First-principles data

When MgLa2TiO6 (P21/c) is measured, the volume is 12.10 Å³/atom (diffraction). According to PET-MAD-S 1.6 (machine-learned potential), double perovskite MgLa2TiO6 has an average volume per atom of 12.1 Å3/atom.

According to DFT (PBEsol), W2TiRuO8 [P2/m] (+3% (001) biaxial strain) has an average volume per atom of 10.9 Å3/atom.

According to PW91, spinel AgIn5S8 has an average volume per atom of 24.1 Å3/atom.

At the DFT (PBEsol) level, MoTaN2 [P4/mmm] shows an average volume per atom of 10.2 Å3/atom.

At the EAM (force field) level, Fe4Co2PtNi [C2/m] (+1% (001) biaxial strain) shows an average volume per atom of 11.7 Å3/atom.

According to PBEsol+D3(BJ), GaAlAs2 [Pmc21] has an average volume per atom of 22.4 Å3/atom.

According to DFT (PBEsol), Au3Cu5O4 [C2] has an average volume per atom of 14.2 Å3/atom.

According to DFT (PBEsol), FeCo2NiB2 [Cm] has an average volume per atom of 8.5 Å3/atom.